WC run on TiTa2Mo4 (C2/m) finished: calculated bandgap = 0.00 eV
MACE-MPA-0+D3(BJ) (machine-learned potential) run on wurtzite CdSe (P63mc), +1.2% uniaxial strain along [1-100] finished: atomic volume = 29.1 Å^3/atom; vs experiment: unstrained CdSe (P63mc): volume = 28.05 Å³/atom (diffraction)
SevenNet-0 (machine-learned potential) run on Co2CuAl4 (R-3m) finished: E_form = -0.46 eV atom⁻¹
DFT (PBEsol) run on CaRuO4 (I41/amd), -2% biaxial strain in the (001) plane finished: net magnetic moment μ = 0.00 μB/atom